Simulation summary

At the LDA level, AgCu2Al3 [P2/m] (+2.25% shear strain between [100] and [010]) shows a density of states within about 0.2 eV of the Fermi level of 0.308 states/eV per atom, an energy relative to the unstrained cell of 0.636 meV/atom and a shear stress of 0.673 GPa.

At the PBEsol level, In2GaBAs4 [I-4, no. 82] (-1% biaxial strain in the (100) plane) shows a lattice constant c of 10.94 Å, a density of 5.723 g/cm³, a mean distance to the nearest neighbour of 2.272 Å, a shortest distance from As to its first shell of neighbours of 2.096 Å, a longest distance from As to its first shell of neighbours of 2.097 Å and a strain normal to the (100) plane of 0.948 %.

According to PBE, In3AlGa2P3As3 [P31m, no. 157] (-0.5% biaxial strain in the (0001) plane) has a strain normal to the (0001) plane of 0.229 %.

According to PBE, tetragonal W5Si3 (-1% uniaxial strain along [001]) has a density of states within about 0.4 eV of the Fermi level of 0.543 states/eV per atom.

Experiment gives W (Im-3m) a volume of 15.85 Å³/atom (diffraction). According to rSCAN, face-centered cubic W has a volume of 16.3 Å³/atom.

According to HSE06, WS3 [P4/ncc, no. 130] (at 1.5 GPa) has a computed smallest direct gap of 1.305 eV.

Experimentally, unstrained HfO2 (amorphous) has a band gap of 5.7 eV (electron energy loss spectroscopy). According to PBE0@PBE, HfO2 [P42/nmc] (+3% biaxial strain in the (001) plane) has a computed band gap of 6.70 eV.

According to PBEsol, AlB5N6 [Cm] has a computed band gap of 4.42 eV.

According to PBEsol, Fe3CoPtNi [P3m1, no. 156] (-2.25% biaxial strain in the (0001) plane) has a magnetic moment of 1.52 μB/atom.

At the PET-MAD-S 1.6 (machine-learned potential) level, BaSrTa2O6 [Amm2] (+2.4% uniaxial strain along [100]) shows a volume of 13.5 Å³/atom.

According to PBEsol, Cs4RhCuC4 [P-3m1, no. 164] (+1.5% biaxial strain in the (11-20) plane) has an energy relative to the unstrained cell of 4.980 meV/atom and a mean in-plane stress, positive in tension of 1.889 GPa.

At the PBE level, CuBiCl4 [Cmmm, no. 65] shows a density of 4.235 g/cm³, a mean distance to the nearest neighbour of 2.619 Å, a lattice constant a of 8.630 Å and a mean distance from the Cl site to its first shell of neighbours of 2.619 Å.

According to PBEsol, zinc-blende ZnSe [F-43m, no. 216] (-2.25% biaxial strain in the (110) plane, other dimensions held) has an energy relative to the unstrained cell of 12.15 meV/atom and a mean in-plane stress, positive in tension of -3.802 GPa.

According to PBE+D3(BJ), HfTaS2Se2 [Pm, no. 6] (+3% biaxial strain in the (100) plane, other dimensions held) has a density of states within about 0.2 eV of the Fermi level of 0.403 states/eV per atom, an energy relative to the unstrained cell of 19.39 meV/atom and a mean in-plane stress, positive in tension of 4.661 GPa.

According to PBE, Cu3Mn3AsSb2 [P3m1, no. 156] has a magnetic moment of 1.44 μB/atom.

According to RPBE, Sr2HfRuO6 [I4/m, no. 87] (+2% biaxial strain in the (100) plane) has a volume of 13.8 Å³/atom.